First-principles data

r²SCAN+rVV10 predicts that tetragonal NdFeSi (neodymium iron silicide) (space group P4/nmm, tetragonal) has a compression modulus of 82 GPa.
r²SCAN+rVV10 gives tetragonal In₂S₃ a compression modulus of 60 GPa. In the lab, it shows a bulk modulus of 57 GPa (powder, 300 K, synchrotron X-ray diffraction in a diamond anvil cell).
r²SCAN gives BaCaZr2O6 (space group Pmn21) a compression modulus of 153 GPa.
r²SCAN gives B2 AuCd (space group Pm-3m) a compression modulus of 107 GPa.
r²SCAN+rVV10 gives LaAl3Te6 (space group P4/ncc) a compression modulus of 27 GPa.
r²SCAN gives orthorhombic LiMgAl₃P₄ (lithium magnesium aluminum phosphide) (space group Pmn2₁, orthorhombic) a compression modulus of 74 GPa.
r²SCAN+rVV10 gives triclinic Cs₇Zn₁₂GaSe₁₆ (cesium zinc gallium selenide) (space group P1, triclinic) a compression modulus of 27 GPa.
r²SCAN predicts that trigonal PbSiTeO₆ (space group P312, trigonal) has a compression modulus of 126 GPa.
r²SCAN+rVV10 gives trigonal Al₂Mg₂Te₂S₃ (space group P3̄m1, trigonal) a compression modulus of 36 GPa.
r²SCAN+rVV10 predicts that tetragonal Sc₅SiSe₄ (space group I4/m, tetragonal) has a compression modulus of 87 GPa.
r²SCAN gives orthorhombic Ca₃GaAs₃ (calcium gallium arsenide) (space group Pnma, orthorhombic) a compression modulus of 50 GPa.
r²SCAN predicts that hexagonal VMoC₂ (vanadium molybdenum carbide) (space group P6₃/mmc, hexagonal) has a compression modulus of 321 GPa.
r²SCAN predicts that tetragonal Cu₂SrSiS₄ (space group I4̄2m, tetragonal) has a compression modulus of 65 GPa.
PBEsol gives tetragonal LaTa₂Ru₃ intermetallic (space group P4/mmm, tetragonal) a compression modulus of 177 GPa.
PBEsol predicts that cubic MgAuCd intermetallic (space group F4̄3m, cubic) has a compression modulus of 69 GPa.
r²SCAN predicts that monoclinic Fe₁₀Pt₁₇Al₃ intermetallic (space group C2, monoclinic) has a compression modulus of 217 GPa.
r²SCAN+rVV10 predicts that monoclinic BeRb₂SiTe₂Se₂ (space group C2/c, monoclinic) has a compression modulus of 17 GPa.
r²SCAN gives SiS2 (space group I-42d) a compression modulus of 5 GPa.
r²SCAN gives tetragonal TiGeO₄ (space group I4̄m2, tetragonal) a compression modulus of 204 GPa.
r²SCAN+rVV10 predicts that hexagonal Ta₄CsSi₈N₁₆ (space group P6̄m2, hexagonal) has a compression modulus of 99 GPa.
PBEsol gives tetragonal Ce₃O (cerium oxide) (space group P4/nmm, tetragonal) a compression modulus of 73 GPa.
r²SCAN gives orthorhombic La₂Pd₄Zn₃ intermetallic (space group Cmce, orthorhombic) a compression modulus of 99 GPa.
r²SCAN+rVV10 gives orthorhombic Ga₂InZn₂As₃Te₂ (space group Imm2, orthorhombic) a compression modulus of 61 GPa.
r²SCAN gives kuramite SnCu₃S₄ a compression modulus of 81 GPa.